We ran r²SCAN on La32SiN31 in Pm-3m and found that its volume is 19.0 Å³/atom.

When hexagonal perovskite Ta4Ba5O15 is calculated with r2SCAN+rVV10, the volume is 14.2 Å³/atom. When Ta4Ba5O15 (P-3m1) is measured, the volume is 14.23 Å³/atom (diffraction).

When Zr6O11 in Pmm2 is calculated with r²SCAN, the volume is 11.9 Å³/atom.

We ran r²SCAN on Bi5NaO8 in P-1 and found that its volume is 18.0 Å³/atom.

We ran r²SCAN on Nb2C in Pnma and found that its volume is 14.1 Å³/atom.

We ran r²SCAN on SnTi8Si7 in P-1 and found that its volume is 15.4 Å³/atom.

We ran r²SCAN on D022 VPd3 in I4/mmm and found that its volume is 14.6 Å³/atom. In the lab, it shows a volume of 14.34 Å³/atom (diffraction).

We ran r²SCAN on CuCaAs2O7 in P21/c and found that its volume is 12.9 Å³/atom. Experimentally, it has a volume of 12.97 Å³/atom (diffraction).

When Sb2Te3 in P-3m1 is calculated with r2SCAN+rVV10, the volume is 33.4 Å³/atom. Experimentally, Sb2Te3 (R-3m) has a volume of 31.24 Å³/atom (diffraction).

When orthorhombic BeSiN2 in Pna21 is calculated with r2SCAN+rVV10, the volume is 8.3 Å³/atom. Measurements on it find a volume of 8.36 Å³/atom (diffraction).

We ran r²SCAN on Ba2GeAs2 in P21/c and found that its volume is 31.8 Å³/atom.

We ran r²SCAN on In2Lu in Cmmm and found that its volume is 24.1 Å³/atom.

We ran r²SCAN on CdMgO2 in I-42d and found that its volume is 13.8 Å³/atom.

We ran r2SCAN+rVV10 on orthorhombic CuSe and found that its volume is 19.3 Å³/atom. In the lab, CuSe (P63/mmc) shows a volume of 19.31 Å³/atom (diffraction).

We ran HSE06+D3 on SbSiTe3 in P-31m and found that its volume is 29.8 Å³/atom.

When Ga2LaLi3 in C2/m is calculated with r2SCAN+rVV10, the volume is 19.6 Å³/atom.

When CuP10 in P-1 is calculated with r2SCAN+rVV10, the volume is 20.2 Å³/atom.

When As3Se4 in C2/m is calculated with r2SCAN+rVV10, the volume is 23.1 Å³/atom.

We ran r2SCAN+rVV10 on SrS2 in I4/mcm and found that its volume is 23.6 Å³/atom.

We ran r²SCAN on Al12CoY4 in Im-3m (treated as non-magnetic) and found that its volume is 18.4 Å³/atom.

When Ag3Sr4Li in Pmm2 is calculated with r2SCAN+rVV10, the volume is 32.2 Å³/atom.

When CoTiGe in P-62m is calculated with r²SCAN, the volume is 13.7 Å³/atom.

We ran r²SCAN on InCdBr3 in Pnma and found that its volume is 30.9 Å³/atom.

When 2H-WS2 is calculated with r2SCAN+rVV10, the volume is 18.3 Å³/atom. In experiments on it, the volume is 17.68 Å³/atom (diffraction).